Calculated properties

Calculations on the AlRe2B2 (110) surface (space group Cmmm) (8.8 Å thick film) with GGA-PBEsol yield a surface energy of 3.11 J/m2.
Calculations on the (110) surface of Mg3Zn2O5 (space group I4/mmm) (4.3 Å film) with GGA-PBE yield a mean distance to the closest neighbouring atom of 2.124 Å, a film thickness t from the outermost nuclear positions of 2.265 Å and a minimum nearest-neighbour distance of 2.113 Å.
Calculations on the rock-salt silver(I) chloride (110) surface (space group Fm-3m) (3.9 Å thick film) with HSE06@PBE yield a calculated band-gap energy of 3.21 eV. As measured, bulk AgCl (rock-salt, Fm-3m) has a band gap of 3.2 eV (300 K, indirect).
Calculations on the fcc metallic lithium (001) surface (15.1 Å thick film) with LDA (remark: doubtful: it includes the strain energy of another functional's geometry) yield a surface energy of 0.59 J/m2.
With HSE06@PBE, we obtain for the (11-20) surface of Sn2SeTe (space group R-3m) (8.7 Å film) an electron affinity (EA) of 3.69 eV.
Calculations on CaCo2P2 (space group I4/mmm) with r²SCAN yield a density of states N(E) averaged over approximately EF ± 0.4 eV of 0.433 states/eV per atom, a spin polarization ratio near the Fermi energy of 18.34 % and a largest atomic spin magnetic moment of 0.758 μ_B. In the lab, it shows an ordered moment of 0.35 μB (single crystal, for Co, 4.2 K, zero-field 59Co NMR).
Calculations on CSi3 (space group P3m1) with MEAM (force field) yield a volume of 15.1 A^3/atom.
Calculations on the SnSi2Ge3 (11-20) surface (space group P3m1) (film thickness: 8.1 Å, termination: H) with GGA-PBEsol yield a calculated smallest direct gap of 1.088 eV.
With GGA-PBEsol, we obtain for Pt2NiCu9 (space group P4/mmm) (remark: doubtful) a density of states N(E) averaged over approximately EF ± 0.4 eV of 0.476 states/eV per atom.
Calculations on the rock-salt thallous bromide (001) surface (space group Fm-3m) (13.5 Å thick film) with GGA-PBE yield a surface energy of 0.06 J/m2.
Calculations on W substituting for Nb (site 1 of 2) in NbSiC2 (space group P3m1) (1 in 8) with GGA-PBEsol yield a density of states N(E) averaged over approximately EF ± 0.4 eV of 0.342 states/eV per atom.
With GGA-PBEsol, we obtain for the point defect In_{Al} in AlCoO3 (space group R-3) (site fraction 1/8) a lattice constant a of 4.838 Å, a unit-cell edge length c of 12.93 Å, a ⟨dNN⟩ (dopant site, 6-fold coordination) of 2.112 Å and a per-atom volume change ΔV/V0 of 2.737 %.
With HSE06, we obtain for Bi substituting for Se in Zn2SeTe (space group R3m) (25% Bi) (remark: doubtful) a total magnetization of the cell of 0.000 μ_B and a largest atomic spin magnetic moment of 0.000 μ_B.
Calculations on lithium selenogallate (space group Cm) with GGA-PBE yield a volume of 24.1 A^3/atom. Measurements on LiGaSe2 (Pna21) find a volume of 22.98 Å³/atom (diffraction).
Calculations on the (11-20) surface of FePd (space group R-3m) (4.0 Å film) with GGA-PBEsol yield a mean distance to the closest neighbouring atom of 2.503 Å, a film thickness t from the outermost nuclear positions of 2.671 Å and a minimum nearest-neighbour distance of 2.297 Å.
Calculations on the (11-20) surface of wurtzite AlP (space group P63mc) (9.7 Å film) with optB86b-vdW (remark: doubtful: it includes the strain energy of another functional's geometry) yield a surface energy of 1.03 J/m2.